{"compound": "SiSe₂", "space_group": "I4̄2d, #122", "method": "SCAN", "enthalpy of formation [eV/atom]": -0.48, "observed": "SiSe2 (Ibam): formation enthalpy = -180 kJ/mol (298 K, thermochemical tables)"}